Task: estimate the HSE06 result for a 2D sheet of InSbSTe2 (on the lattice of BiSbSTe2) (remark: doubtful).
Answer: electron affinity χ 5.0 eV

Task: estimate the PBE+D3(BJ) result for a 2D sheet of InGaS2 (remark: doubtful).
Answer: electron affinity χ 4.2 eV

Task: estimate the SCAN result for rock-salt KCl (Fm-3m, No. 225).
Answer: calculated band gap 5.8 eV
As measured, it has a band gap of 8.4 eV (direct).

Task: estimate the MACE-MPA-0 (machine-learned potential) result for RbF (F-43m, No. 216).
Answer: isotropic shear modulus μ (Hill approximation) 2.08 GPa, E_VRH 6.01 GPa, energy relative to the rock-salt phase 93.50 meV atom⁻¹ and Poisson's ratio νH in the Hill approximation 0.445
In experiments on RbF (NaCl structure, Fm-3m), the Young's modulus is 33.35 GPa (polycrystal, 298 K, Voigt-Reuss-Hill average of single-crystal constants, from single-crystal elastic constants). In experiments on RbF (rock salt, Fm-3m), the Poisson's ratio is 0.299 (295 K, Hill average of single-crystal constants, ultrasonic pulse). In experiments on RbF (rocksalt, Fm-3m), the shear modulus is 13 GPa.

Q: What does HSE06 give for a sheet of HfZrVSe6 (+2% biaxial strain in its plane)?
A: The largest on-site spin moment is 2.050 Bohr magnetons.

Q: What does rev-vdW-DF2 give for Mo4SeTe7 (P3m1, No. 156) (remark: doubtful)?
A: The conduction-band effective mass is 0.56 mₑ.

Task: estimate the revTPSS result for CoCd2TeO6 (Fm-3m, No. 225).
Answer: net magnetic moment μ 0.3 μB/atom

Q: What does PW91 give for LaNiCdSi (Cmmm) (remark: doubtful: it includes the strain energy of another functional's geometry)?
A: The ΔEf is -0.5 eV/atom.

Task: estimate the PET-OMat-S (machine-learned potential) result for Fe2CoPt5Ni2 (P4mm, No. 99) (-1% biaxial strain in the (100) plane).
Answer: average volume per atom 13 Å3/atom

Task: estimate the PBE result for Ge2N2O (Cmc21, No. 36) (-0.8% biaxial strain in the (001) plane).
Answer: E_strained − E_unstrained 1.198 meV atom⁻¹ and mean in-plane stress σ∥ (positive = tensile) -1.603 GPa

Q: What does LDA give for In3GaN3As (Pm, No. 6)?
A: The average volume per atom is 17 Å3/atom.

Task: estimate the SCAN result for cubic perovskite PbVO3.
Answer: density of states within about 0.2 eV of the Fermi energy 0.299 states/eV per atom

Q: What does PBEsol give for Pd3Au3Sn2 (Pmm2)?
A: The density of states within about 0.2 eV of the Fermi energy is 0.396 states/eV per atom.

Q: What does HSE06@PBE give for GeSi2N4 (Pm) (-3% uniaxial strain along [001])?
A: The calculated direct gap Eg,dir is 5.231 eV.

Task: estimate the PBE result for Au4Al5Sn3 (P-42m).
Answer: density of states within about 0.4 eV of the Fermi energy 0.314 states/eV per atom

Task: estimate the RPBE result for SrMnO3 (P63/mmc, No. 194) (spins alternating (0001) planes).
Answer: largest on-site spin moment 2.494 Bohr magnetons
When SrMnO3 (Pm-3m) is measured, the ordered moment is 2.6 μB (for Mn, 77 K, neutron diffraction).

Task: estimate the PBE+D3 result for zinc-blende ZnS.
Answer: average volume per atom 19 Å3/atom
As measured, it has a volume of 20.51 Å³/atom (diffraction).

Task: estimate the r2SCAN+D3(BJ) result for sphalerite-type CdTe (+1% uniaxial strain along [111]).
Answer: E_strained − E_unstrained 0.496 meV atom⁻¹ and applied uniaxial stress (σ > 0 for tension) 0.533 GPa

Task: estimate the HSE06@PBE result for Rb2TeCl6 (Fm-3m, No. 225).
Answer: calculated direct gap Eg,dir 3.454 eV

Q: What does SevenNet-0 (machine-learned potential) give for InAlAsSb (R3m, No. 160)?
A: The softest optical mode frequency at q = 0 (negative if unstable) is 57.09 cm^-1.

Q: What does PBE give for TiNb (R-3m, No. 166) (at 2.5 GPa)?
A: The density of states within about 0.2 eV of the Fermi energy is 1.606 states/eV per atom and the Fermi velocity averaged over the Fermi surface is 3.987 10⁵ m/s.

Task: estimate the LDA result for HfSi2O6 (C222, No. 21).
Answer: average volume per atom 17 Å3/atom

Q: What does PBE give for Sc2InN3 (Immm, No. 71) (-1.2% uniaxial strain along [100])?
A: The longest center-to-vertex distance in the In coordination polyhedron is 2.341 Å and the average lateral strain is 0.258 %.

Task: estimate the PBEsol result for LaBiAl2O6 (R32, No. 155) (remark: without LO-TO splitting).
Answer: highest optical phonon frequency at Γ 753 cm^-1